Calculated properties

When C₅H₄N₂O₃S₂ (P-1) is calculated with rVV10, the atomic volume is 10.9 Å^3/atom. Experiment gives it a volume of 11.38 Å³/atom (293 K, diffraction).

When Ba₇FeBi₂O₂ (I4/mmm) is calculated with r²SCAN, the atomic volume is 35.4 Å^3/atom.

We ran DFT-LDA on MnFe2Cd (P4/mmm) (remark: doubtful) and found that its atomic volume is 12.4 Å^3/atom.

When P4Se2S3 (C2/c) is calculated with rev-vdW-DF2, the atomic volume is 23.2 Å^3/atom.

We ran r²SCAN on Ti₆Nb₃FeRu₂ (Cmmm) and found that its atomic volume is 15.7 Å^3/atom.

We ran PET-OMat-S (machine-learned potential) on Hf₂VMoN₂ (Amm2) and found that its atomic volume is 13.4 Å^3/atom.

When α-Y₂Si₂O₇ (-0.5% strain applied along the [001] axis) is calculated with GGA-PBEsol, the atomic volume is 11.8 Å^3/atom. As measured, unstrained Y2Si2O7 (P-1) has a volume of 11.89 Å³/atom (diffraction).

When TaNbSn4 (I422) is calculated with HSE12s, the atomic volume is 22.1 Å^3/atom.